Computed values

[r²SCAN] Pd2AgZn2 (P4/mbm): unscreened plasma energy of free electrons = 6.35 eV, least unscreened plasma energy over polarisations = 6.27 eV, plasmonic quality −ε1/ε2 at 633 nm = 0.59, sunlight absorbed by an opaque piece = 32 %, daylight through a 10 nm film = 36 %, width of hyperbolic range = 0.00 eV
[r²SCAN] Ba2Ir2In3 (C2/m): unscreened plasma energy of free electrons = 2.85 eV, least unscreened plasma energy over polarisations = 2.24 eV, lowest plasmon = 10.97 eV, plasmonic quality −ε1/ε2 at 633 nm = 0.01, sunlight absorbed by an opaque piece = 47 %, daylight through a 10 nm film = 34 %
[r²SCAN] La2Ni2Ga (Cmmm): unscreened plasma energy of free electrons = 3.95 eV, least unscreened plasma energy over polarisations = 2.76 eV, lowest plasmon = 12.15 eV, plasmonic quality −ε1/ε2 at 633 nm = 0.13, sunlight absorbed by an opaque piece = 39 %, daylight through a 10 nm film = 22 %
[r²SCAN] SrMg3Cu (Pm-3m): unscreened plasma energy of free electrons = 4.49 eV, lowest plasmon = 9.99 eV, plasmonic quality −ε1/ε2 at 633 nm = 0.19, sunlight absorbed by an opaque piece = 40 %, daylight through a 10 nm film = 23 %, mean interband ε2 from 800 to 2500 nm = 18
[r²SCAN+rVV10] La3PSe2 (C2/m): unscreened plasma energy of free electrons = 4.03 eV, least unscreened plasma energy over polarisations = 3.78 eV, lowest plasmon = 1.72 eV, width of clear window above plasmon = 0.02 eV, sunlight absorbed by an opaque piece = 53 %, daylight through a 10 nm film = 80 %
[r²SCAN] MgNi2Ir (Cmmm): unscreened plasma energy of free electrons = 5.31 eV, least unscreened plasma energy over polarisations = 4.80 eV, lowest plasmon = 15.12 eV, plasmonic quality −ε1/ε2 at 633 nm = 0.54, sunlight absorbed by an opaque piece = 32 %, daylight through a 10 nm film = 25 %
[r²SCAN] Y2RhAuC (P4/mmm): unscreened plasma energy of free electrons = 4.13 eV, least unscreened plasma energy over polarisations = 4.01 eV, lowest plasmon = 13.25 eV, sunlight absorbed by an opaque piece = 46 %, daylight through a 10 nm film = 29 %, width of hyperbolic range = 0.00 eV
[r²SCAN] Y4PdAl3 (P4/mmm): unscreened plasma energy of free electrons = 3.19 eV, least unscreened plasma energy over polarisations = 2.30 eV, lowest plasmon = 13.00 eV, plasmonic quality −ε1/ε2 at 633 nm = 0.11, sunlight absorbed by an opaque piece = 42 %, daylight through a 10 nm film = 21 %
[r²SCAN] LiMg2Ga (Fm-3m): unscreened plasma energy of free electrons = 3.79 eV, lowest plasmon = 12.21 eV, sunlight absorbed by an opaque piece = 35 %, daylight through a 10 nm film = 5 %, mean interband ε2 from 800 to 2500 nm = 14
[r²SCAN] kagome FeSn (P6/mmm): unscreened plasma energy of free electrons = 4.90 eV, least unscreened plasma energy over polarisations = 4.51 eV, lowest plasmon = 15.58 eV, plasmonic quality −ε1/ε2 at 633 nm = 0.31, sunlight absorbed by an opaque piece = 39 %, daylight through a 10 nm film = 31 %; vs experiment: plasma energy 2.38 eV (single crystal, along c)
[r²SCAN] ZnAl4 (R-3m): unscreened plasma energy of free electrons = 10.93 eV, least unscreened plasma energy over polarisations = 10.76 eV, lowest plasmon = 15.65 eV, plasmonic quality −ε1/ε2 at 633 nm = 1.4, sunlight absorbed by an opaque piece = 11 %, daylight through a 10 nm film = 8 %
[r²SCAN+rVV10] BaZnBi2 (P4/nmm): unscreened plasma energy of free electrons = 4.49 eV, least unscreened plasma energy over polarisations = 0.68 eV, lowest plasmon = 11.19 eV, sunlight absorbed by an opaque piece = 51 %, daylight through a 10 nm film = 33 %, width of hyperbolic range = 1.05 eV